First-principles data

With r²SCAN, we obtain for cubic AlCoMnTa [F$\bar{4}$3m, #216] a convex hull distance ΔE$_{hull}$ of 59 meV/atom, a cohesion energy of 5.19 eV atom⁻¹, a density ρ of 10.42 g cm⁻³ and an energy of formation including the spin-orbit interaction of -0.315 eV atom⁻¹.

With r2SCAN+U, we obtain for trigonal VPuKCl$_6$ [P$\bar{3}$1c, #163] a magnetic moment of 0.00 μB per atom.

Calculations on tetragonal TaCr$_2$LaBa$_2$O$_8$ [P4/mmm, #123] with r2SCAN+U yield a ⟨V$_{Bader}$⟩(Ba) of 21.6 Å^3, a ⟨V$_{Bader}$⟩(La) of 17.4 Å^3, a ⟨V$_{Bader}$⟩(Cr) of 10.7 Å^3, a ⟨V$_{Bader}$⟩(Ta) of 8.9 Å^3 and a ⟨V$_{Bader}$⟩(O) of 12.6 Å^3.

Calculations on K2MgUTe4 [P2/m] with r2SCAN+rVV10 yield a N(E$_F$) including spin-orbit coupling of 0.30 per eV per atom.

With r²SCAN, we obtain for Ba2Au5Al5 [Amm2] (remark: metallic, and in good metals electrons carry most of the heat) a Pugh's ductility index (B/G) of 2.16, a longitudinal wave velocity of 3.82 km/s, a shear-wave speed c$_s$ of 2.05 km/s, an average sound velocity of 2.29 km/s, a Debye temperature (Θ$_D$) of 245 K and a minimum phonon thermal conductivity of 0.57 W/(m K).

Calculations on orthorhombic Sn$_8$AuCa$_4$ [Pmm2, #25] with r²SCAN yield a N(E$_F$) including spin-orbit coupling of 0.45 per eV per atom.

With r²SCAN, we obtain for monoclinic AlIn$_3$Y$_3$ [C2/m, #12] a minimum In–Al interatomic distance of 2.74 Å, a shortest In–In bond length of 2.88 Å and a minimum Y–In interatomic distance of 3.15 Å.

Calculations on Ni2ZnGa [Fm-3m] with r²SCAN yield a rigidity modulus of 41.8 GPa, a modulus of elasticity of 116 GPa, a lateral contraction ratio ν of 0.39, a density ρ of 8.94 g cm⁻³, a hydrostatic bulk modulus of 175 GPa and a universal anisotropy index (5G_V/G$_R$ + K$_V$/K$_R$ − 6) of 22.

Calculations on orthorhombic VO$_2$F [Pbcm, #57] with r2SCAN+rVV10 yield a cell volume per atom of 14.0 Å3/atom.

With r2SCAN shifted to the HSE06 gap, we obtain for RbBe2B2O4(BO3) [Pmn21] a refractive index extrapolated to infinite wavelength of 1.55, an electronic contribution to the dielectric constant of 2.39, a n at 589 nm of 1.56, an optical anisotropy Δn in the long-wavelength limit of 0.036, a birefringence (λ = 589 nm) of 0.037 and an Abbe number V$_d$ of 82.

With r²SCAN, we obtain for cubic AlIrNiMg [F$\bar{4}$3m, #216] a L* (CIELAB colour) of 80, a CIELAB a* of 2, a CIE b* of 6 and a CIELAB chroma C* of 6.

Calculations on triclinic Fe$_2$MgCsCl$_8$ [P$\bar{1}$, #2] with r2SCAN+U+rVV10 yield a number of electrons in occupied 5p states per Cs atom of 6.0, a mean energy of the filled cesium 5p states measured from the valence band edge of -7.19 eV, a number of electrons in occupied 3d states per Fe atom of 6.0, a mean energy of the filled iron 3d states measured from the valence band edge of -5.15 eV, a number of electrons in occupied 3p states per Cl atom of 5.6 and a mean energy of the filled chlorine 3p states measured from the valence band edge of -2.89 eV.

Calculations on trigonal PtBaNa$_2$H$_8$ [P$\bar{3}$m1, #164] with r²SCAN yield an ab-plane effective electron mass of 0.53 m0 and an electron m* (∥ c) of 0.45 m0.

Calculations on orthorhombic In$_3$Te [Imma, #74] with r2SCAN+rVV10 yield a N(E$_F$) including spin-orbit coupling of 0.36 per eV per atom.

With r²SCAN, we obtain for Ca2RhAg [P4/mmm] a C$_{11}$ of 92.4 GPa, a C$_{12}$ of 34.7 GPa, a C$_{13}$ of 39.0 GPa, a C$_{33}$ of 77.2 GPa, a C$_{44}$ of 30.1 GPa and a C$_{66}$ of 23.5 GPa.

Calculations on orthorhombic AlIrCa [Pnma, #62] with r²SCAN (remark: metallic, and in good metals electrons carry most of the heat) yield a Pugh's ductility index (B/G) of 2.95, a longitudinal wave velocity of 4.39 km/s, a shear-wave speed c$_s$ of 2.12 km/s, an average sound velocity of 2.38 km/s, a Debye temperature (Θ$_D$) of 265 K and a minimum phonon thermal conductivity of 0.67 W/(m K).

With r²SCAN, we obtain for monoclinic YbNaP$_2$O$_7$ [P2$_1$/c, #14] a magnetic moment of 0.09 μB per atom.

With r²SCAN, we obtain for tetragonal Mn$_5$Si$_3$ [I4/mcm, #140] a cell volume per atom of 12.6 Å3/atom. Experiment gives Mn5Si3 (P63/mcm) a volume of 12.44 Å³/atom (diffraction).

With r²SCAN, we obtain for monoclinic PtMo$_2$ [C2/m, #12] a DOS(E$_F$) of 0.61 per eV per atom.

With r2SCAN+rVV10, we obtain for TiV2Se6 [C2/m] a titanium 3d density of states at the Fermi energy per eV per titanium atom of 0.25, a vanadium 3d density of states at the Fermi energy per eV per vanadium atom of 0.58 and a selenium 4p density of states at the Fermi energy per eV per selenium atom of 0.14.

Calculations on monoclinic Ga$_5$CuPd$_6$ [P2/m, #10] with r²SCAN yield a DOS(E$_F$) of 0.35 per eV per atom.

Calculations on Ta2NbRuPt2 [Pmma] with r²SCAN yield a ρλ along the worst axis of 28.3 ×10⁻¹⁶ Ω m².

Calculations on cubic Cs$_2$TeAt$_6$ [Fm$\bar{3}$m, #225] with r2SCAN+SOC yield a hole-band spin splitting of 0.00 meV, a valence-band spin-splitting strength α$_v$ of 0.00 eV Å, a conduction-electron spin splitting of 0.00 meV and a spin-splitting coefficient α$_{CB}$ of 0.00 eV Å.

Calculations on Rh2PdIn3 [P-3m1] with r²SCAN yield a rhodium 4d density of states at the Fermi energy per eV per rhodium atom of 0.70, a palladium 4d density of states at the Fermi energy per eV per palladium atom of 0.28, an indium 5s density of states at the Fermi energy per eV per indium atom of 0.032 and an indium 5p density of states at the Fermi energy per eV per indium atom of 0.26.